rock-salt ScBi in No. 225, +1% uniaxial strain along [111] / RPBE / V/N: 28 Å³ per atom
CoFe in P21/m / DFT-PBEsol / V/N: 11 Å³ per atom [experiment: CoFe (Pm-3m): volume = 11.66 Å³/atom (diffraction)]